First-principles data

When a (11-20)-oriented Mg2Ag3In surface [#164] (4.7 Å slab) is calculated with r2SCAN+D3(BJ)-ATM, the specific surface energy is 0.95 J/m². When Ta3Nb5Co8 [#8] is calculated with DFT (PBEsol), the volume per atom is 13.9 Å³/atom. We ran optB88-vdW on a (100)-oriented Sr2MnO3F surface [#129] (5.7 Å slab) (remark: not the ground state) and found that its workfunction is 2.32 eV. We ran vdW-DF2 on a neutral La interstitial in CsLa2CuSe4 [Cmcm] (32-atom cell) and found that its total magnetization of the cell is 1.062 μ_B and its max. atomic spin moment m_s is 0.271 μ_B. We ran r2SCAN+SOC on Hf substituting for Nb in TiNbAl2 [P4/mmm] (1 in 8) and found that its average DOS within approximately ±0.4 eV of the Fermi level is 0.583 states/eV per atom. We ran HSE06 hybrid DFT on TaV2Ga [#123] and found that its bulk elastic modulus is 189 GPa. We ran HISS on the (100) surface of K2PdS2 [Immm] (10.8 Å film) and found that its computed direct gap E_g,dir is 1.561 eV. When BaCaPb [P4/nmm] is calculated with HSE06 hybrid DFT, the computed energy band gap is 0.63 eV. When a (0001)-oriented C40 CrSi2 surface [#180] (10.5 Å slab) is calculated with DFT-LDA (remark: doubtful: it includes the strain energy of another functional's geometry), the specific surface energy is 2.23 J/m². When Vac(Pd)^{×} in CoPdAs6 [#12] (supercell of 32 atoms) is calculated with r2SCAN meta-GGA, the average DOS within approximately ±0.4 eV of the Fermi level is 0.304 states/eV per atom. We ran TM on Mg(In)^{×} in SrMg2InGe [#107] (supercell of 25 atoms) and found that its average DOS within approximately ±0.4 eV of the Fermi level is 0.286 states/eV per atom. We ran HSE06+D3 on a two-dimensional crystal of Zr2SSe3 [#31] (1-layer) and found that its computed direct gap E_g,dir is 1.345 eV. We ran PBEsol+SOC on a (100)-oriented zircon-type TmVO4 surface (3.5 Å slab) and found that its magnetic moment per atom is 0.30 μ_B/atom. We ran MS-B86bl on La(Al)^{×} (site 1 of 3) in La2Ag3CuAl4 [#115] (40 atoms per supercell, pure elements as reference) (remark: doubtful: it includes the strain energy of another functional's geometry) and found that its E_form is 1.17 eV. We ran HSE06 hybrid DFT on Mg(Zn) in wurtzite ZnTe [#186] (site fraction 1/18) and found that its computed largest gap near E_F is 2.204 eV and its computed occupied-unoccupied gap is 2.204 eV. When ZnTe (P63mc) is measured, the band gap is 2.3 eV (nanostructure, micro-photoluminescence of single nanowires at room temperature). When Co(Al) in langasite-type Ca3Al3Si2NbO14 (site fraction 1/6) is calculated with DD-RSH-CAM, the computed largest gap near E_F is 7.332 eV, the computed occupied-unoccupied gap is 7.332 eV, the total magnetization of the cell is 4 μ_B and the max. atomic spin moment m_s is 3.390 μ_B. We ran PET-OMat-S (machine-learned potential) on Mg8Ga2SnPb [I4/mmm] and found that its volume per atom is 24.9 Å³/atom. We ran DFT (PBEsol) on As(Te) (site 1 of 4) in Cd7Se3Te4 [#160] (site fraction 1/12) (remark: doubtful) and found that its total magnetization of the cell is 0.323 μ_B and its max. atomic spin moment m_s is 0.057 μ_B. We ran PBEsol+DMFT on a (100)-oriented BaSr2RhO5 surface [#71] (3.8 Å slab) and found that its largest local d moment surviving at long times in the paramagnet is 0.812 μ_B and its largest instantaneous d-electron local moment is 1.426 μ_B. When a (100)-oriented TaVMo surface [#129] (4.7 Å slab) is calculated with DFT (PBEsol), the workfunction is 3.77 eV. We ran PBEsol+D3(BJ) on Rb4CdP2 [#166] and found that its heat of formation is -0.32 eV per atom. When a (110)-oriented SrLaAu3 surface [#63] (7.9 Å slab) is calculated with vdW-DF3-opt1, the average DOS within approximately ±0.2 eV of the Fermi level is 0.608 states/eV per atom. When O(i)^{×} in Cr2TiO4 [#70] (supercell of 28 atoms) is calculated with HISS, the computed largest gap near E_F is 1.336 eV, the computed occupied-unoccupied gap is 1.336 eV, the total magnetization of the cell is 0.000 μ_B and the max. atomic spin moment m_s is 3.208 μ_B. When Pd(Zn)^{×} in Sr2PdZn [#160] (supercell of 28 atoms) is calculated with vdW-DF2, the average DOS within approximately ±0.4 eV of the Fermi level is 0.619 states/eV per atom.